Computed values

formula; space group; system; method; remark; result; measured
Ba5 Cr3 O14 V2; P3m1; -; DFT-r2SCAN; -; largest spin moment on one atom 2.710 μB; -
AgCrS2; P-3m1; on the lattice of NaCrS2; PBEsol+U; -; largest spin moment on one atom 2.962 μB; unstrained AgCrS2 (R3m): ordered moment = 2.66 μB (for Cr, 1.5 K, neutron powder diffraction)
DyYV2O8; I-4; on the lattice of YInV2O8; DFT-r2SCAN; -; largest spin moment on one atom 4.862 μB; -
Ni1 O18 V6 Zn2; P-1; -; DFT-r2SCAN; -; largest spin moment on one atom 1.630 μB; -
LuRe2FeO8; P2/c; -; PBE+U; -; largest spin moment on one atom 3.730 μB; -
Hf1 O4 V1; P2_1; -; DFT-r2SCAN; -; largest spin moment on one atom 1.015 μB; -
Ag2 La2 O10 V3; I4/mmm; -; PBE+U; -; largest spin moment on one atom 1.020 μB; -
Cd4 Mn1 Se5; R3m; 1 GPa; DFT-PBEsol; -; largest spin moment on one atom 4.274 μB; -
V3Pd12Ga; P-6m2; -; DFT-PBE; -; largest spin moment on one atom 1.170 μB; -
Cr2 In3 Ti11; Pmm2; -; DFT-PBE; -; largest spin moment on one atom 2.040 μB; -
Eu3Ga2As4; C2/c; -; PBE+U; -; largest spin moment on one atom 6.740 μB; -
Mn1 O14 P4 V2; P-1; -; PBE+U; -; largest spin moment on one atom 4.690 μB; -
Ni1 O9 Ru2 Sr3; Cmcm; -; PBE+U; -; largest spin moment on one atom 1.800 μB; -
Cu1 O6 Sn2 Zn1; R3; 16 GPa; DFT-HSE06; -; largest spin moment on one atom 0.704 μB; -
Li3MoF6; Fm-3m; at 15 GPa; DFT-PBEsol; -; largest spin moment on one atom 2.445 μB; -
B4 Hf1 Ni1; Pbam; -; DFT-PBE; -; largest spin moment on one atom 0.000 μB; -
NaFeO2; C2/m; -; DFT-HSE06; -; largest spin moment on one atom 4.053 μB; NaFeO2 (β, Pna21): ordered moment = 4.2 μB (for Fe, 290 K)
VHf2NbO8; Cmm2; -; DFT-r2SCAN; -; largest spin moment on one atom 1.813 μB; -
Cl1 Cr1 O1; P2/c; -; DFT-PBEsol; -; largest spin moment on one atom 2.594 μB; -
trigonal FePO4; -; -1.5% biaxial strain parallel to (11-20); SCAN; not the ground state; largest spin moment on one atom 4.108 μB; FePO4 (Pnma): ordered moment = 4.15 μB (for Fe, at 2 K, by neutron diffraction, on a powder)
Cr8 O13 Tl1; R-3; -; PBE+U; -; largest spin moment on one atom 2.920 μB; -
Mn4Co8Ga3Ge; R-3m; -; DFT-PBE; -; largest spin moment on one atom 2.830 μB; -
Cr1 Cu1 O4 Si1; Pnma; -; PBE+U; -; largest spin moment on one atom 3.070 μB; -
pyrophanite (MnTiO3); R-3; -; rSCAN; -; largest spin moment on one atom 4.039 μB; ordered moment = 4.55 μB (powder, for Mn, 4.2 K, neutron diffraction)
Cu2 O9 V4; P-3c1; -; PBE+U; -; largest spin moment on one atom 1.540 μB; -
F4 Mn1 Ni1; Cmmm; -; PW91+U; -; largest spin moment on one atom 4.441 μB; -
ordered MnS0.5Te0.5; Pm; +1.5% strain applied along the [100] axis; DFT-HSE06; -; largest spin moment on one atom 4.280 μB; -
MnIn2TiO6; P-6m2; -3% uniaxial strain along [11-20]; DFT (LDA); -; "largest spin moment on one atom 3.130 μB; energy relative to the unstrained cell 6.698 meV/atom; uniaxial stress, positive in tension -5.799 GPa"; -
Cs1 F4 K1 Mn1; I4mm; keeping the RbKMnF4 lattice; DFT-r2SCAN; -; largest spin moment on one atom 4.605 μB; -
F4 Mg1 Mn1; Cmmm; -; LAK; -; largest spin moment on one atom 4.617 μB; -
Hf1 Nb1 O8 Ti2; Cmm2; -; DFT-HSE06; -; largest spin moment on one atom 0.541 μB; -
half-Heusler VFeSb; -; keeping the NbFeSb lattice; WC; -; "largest spin moment on one atom 0.002 μB; Poisson's ratio (Hill average) 0.332; longitudinal speed of sound in a polycrystal 4.876 km/s; transverse speed of sound in a polycrystal 2.444 km/s; elastic Debye temperature 316.7 K"; -